UO2Br (Cmcm): theory against experiment

Volume
- measured: 20.63 Å³/atom (diffraction)
- calculated, r²SCAN+rVV10: 20.74 Å³/atom
- calculated, optB86b-vdW+U: 21.32 Å³/atom
- calculated, HSE06+D3(BJ): 20.04 Å³/atom
- calculated, vdW-DF2: 22.49 Å³/atom
- calculated, r²SCAN+D3(BJ): 20.81 Å³/atom
- calculated, MACE-MPA-0+D3(BJ) (machine-learned potential): 20.66 Å³/atom
- calculated, rVV10: 21.15 Å³/atom